{"formula": "hexagonal BN", "case": "at 4 GPa", "xc": "r²SCAN+rVV10", "remark": "without LO-TO splitting", "top optical phonon [cm⁻¹]": 1380, "experimental value": "BN (hexagonal, AA' stacking, P63/mmc) at ambient pressure: highest zone-centre phonon = 1367 cm⁻¹ (infrared spectroscopy)"}
{"formula": "Hf₅TiS₆", "sg": "P6̄2m", "case": "+2% biaxial strain in the (0001) plane, other dimensions held", "xc": "r2SCAN meta-GGA", "calculated band gap [eV]": 0.00}
{"formula": "NaLa₂RuO₆", "sg": "C2/m", "xc": "r2SCAN meta-GGA", "remark": "not the ground state", "lowest optical phonon at the zone centre (negative if imaginary) [cm⁻¹]": 87.66}
{"formula": "Ga₂Al₂P₃As", "sg": "P3m1", "xc": "GGA-PBEsol", "volume [Å³ per atom]": 20.9}
{"formula": "Co₃Ge", "sg": "I4/mmm", "xc": "r2SCAN meta-GGA", "remark": "doubtful", "lowest optical phonon at the zone centre (negative if imaginary) [cm⁻¹]": 167.2}
{"formula": "Ruddlesden-Popper Ba2SnO4", "sg": "I4/mmm", "xc": "optB88-vdW", "remark": "without LO-TO splitting", "top optical phonon [cm⁻¹]": 590}
{"formula": "B19 WIr", "sg": "Pmma", "case": "+1.6% biaxial strain in the (001) plane", "xc": "HSE06 hybrid DFT", "lowest optical phonon at the zone centre (negative if imaginary) [cm⁻¹]": 36.83}
{"formula": "YIn₄N₅", "sg": "I4̄m2", "xc": "GGA-PBEsol", "lowest optical phonon at the zone centre (negative if imaginary) [cm⁻¹]": 68.36}